Simulation summary

| Formula | Symmetry | System | Functional | Theoretical minimum vertical band gap [eV] | experimental value |
|---|---|---|---|---|---|
| cubic CsO$_4$Cl | - | biaxially strained by +1.2% in the (111) plane | HSE06@PBE | 7.178 | - |
| Ge$_4$SSe$_2$Te | Pm, monoclinic | biaxially strained by +2% in the (001) plane | PBE0@PBE | 1.872 | - |
| laurite (RuS$_2$) | - | - | r2SCAN meta-GGA | 0.984 | smallest direct gap 1.85 eV |
| CdZnS$_2$ | P3m1, trigonal | - | HSEsol | 2.426 | - |
| Al$_{12}$Sb$_3$PAs$_8$ | Cm, monoclinic | biaxially strained by +1.5% in the (001) plane | PBE0@PBE | 2.628 | - |
| BaFCl | F-43m | - | DFT-LDA | 5.858 | - |
| CdZnW$_2$O$_8$ | P2, monoclinic | pressurized to 10 GPa | HSE06@PBE | 4.773 | - |
| Ag$_2$AlGaSe$_4$ | I$\bar{4}$, tetragonal | - | PBE0@PBE | 2.301 | - |
| ZrGeO$_4$ | Cmmm, orthorhombic | - | GW (G0W0 from PBEsol) | 3.092 | - |
| ZrSn$_4$S$_{10}$ | P$\bar{3}$m1, trigonal | biaxially strained by -1.6% in the (0001) plane | HSE06@PBE | 2.263 | - |
| In2CS | P3m1 | - | PBE0 | 1.103 | - |
| Ga$_2$Al$_3$P$_3$As$_2$ | R3m, rhombohedral | biaxially strained by -1.5% in the (0001) plane | PBEsol+D3 | 1.401 | - |
| wurtzite GaN | P63mc | +2.4% biaxial strain in the (10-10) plane, other dimensions held | HSE06@PBE | 2.442 | unstrained GaN (P63mc): band gap 3.34 eV |
| YInAlN$_3$ | Amm2, orthorhombic | - | HSE06 hybrid DFT | 1.099 | - |
| GeSi$_2$O$_6$ | C2, monoclinic | - | HSE06@PBE | 6.868 | - |
| Li2SbNbO6 | P4/mmm | - | HSEsol | 3.542 | - |